Within optB86b-vdW, ScMn6Sn6 in P6/mmm (non-spin-polarized) (remark: doubtful: it includes the strain energy of another functional's geometry) is found to have a ΔE vs. FM start of 415.0 meV per Mn atom.
Within r2SCAN+rVV10, Sn3MgO4 in P4mm is found to have a volume per atom of 17.4 Å³ per atom.
Within DFT-PBE, RuPdSi2 in Pmn21 is found to have a ρ of 7.719 g/cm^3, a mean nearest-neighbour (NN) spacing of 2.424 Å, a lattice parameter a of 3.122 Å, a length of lattice vector b of 5.620 Å, a cell parameter along the c axis of 6.466 Å and an average Ru-site bond length (10 nearest neighbors) of 2.670 Å.
BaPbO3 in Imma (-1.5% uniaxial strain along [100], other dimensions held) was studied in DFT-r2SCAN, where its mean nearest-neighbour (NN) spacing equals 2.268 Å, its minimum first-shell distance around O equals 2.162 Å and its longest center-to-vertex distance in the O coordination polyhedron equals 2.175 Å.
NaNbO3 in Amm2 was studied in GW (G0W0 from PBE), where its computed direct band gap equals 4.362 eV. Experiment gives NaNbO3 (Pbcm) a smallest direct gap of 4.45 eV (295 K, spectroscopic ellipsometry).
Hf2W2AlC3 in P-3m1 ((0001) in-plane biaxial strain of +3%, no out-of-plane cell relaxation) was studied in DFT-PBE, where its computed band gap equals 0.00 eV.
Fe3Rh3AsP2 in Pm was studied in DFT-PBE, where its density of states within about 0.2 eV of the Fermi energy equals 0.689 states/eV per atom, its spin polarization near E_F equals -76.37 % and its largest on-site spin moment equals 2.419 Bohr magnetons.
Co2Ti2SiGe in P-6m2 was studied in DFT (LDA) (remark: doubtful: it includes the strain energy of another functional's geometry), where its formation enthalpy equals -0.31 eV per atom.